First-principles data

When unstrained CsSnBrI2 (phase not stated) is measured, the optical gap is 1.37 eV (Tauc plot). We ran rev-vdW-DF2 on CsSnBrI2 perovskite (P4/mmm) (+0.75% biaxial strain in the (001) plane) and found that its computed bandgap energy is 0.53 eV.

When HgMg2SeTe2 (I-4m2) is calculated with HSE03, the computed bandgap energy is 1.29 eV.

When ordered GeSe0.25Te0.75 (C2/m) is calculated with DFT (PBEsol), the computed bandgap energy is 0.20 eV.

In experiments on unstrained Y2O3 (Ia-3), the band gap is 5.8 eV. When Y2O3 (R-3c) ((0001) biaxial strain, ε = +1.5%) is calculated with DFT (PBEsol), the computed bandgap energy is 4.16 eV.

When Si (P63/mmc) is measured, the band gap is 1.2 eV (4-layer polytype, optical transmission). We ran hybrid DFT (HSE06) on hexagonal diamond Si and found that its computed bandgap energy is 1.03 eV.

In the lab, In0.4Ga0.6Sb (alloy, F-43m) shows a band gap of 0.4 eV (polycrystal, 300 K, electrical and optical). We ran DFT (PBE) on ordered In0.4Ga0.6Sb (R3m) and found that its computed bandgap energy is 0.00 eV.

When Ge3S2Se (P-3m1) is calculated with RPBE+SOC (remark: doubtful: so small a gap may close between the k-points), the computed bandgap energy is 0.07 eV.

When Sr2TiSnO6 (Fm-3m) (-2.4% [110] uniaxial strain) is calculated with WC, the computed bandgap energy is 3.04 eV.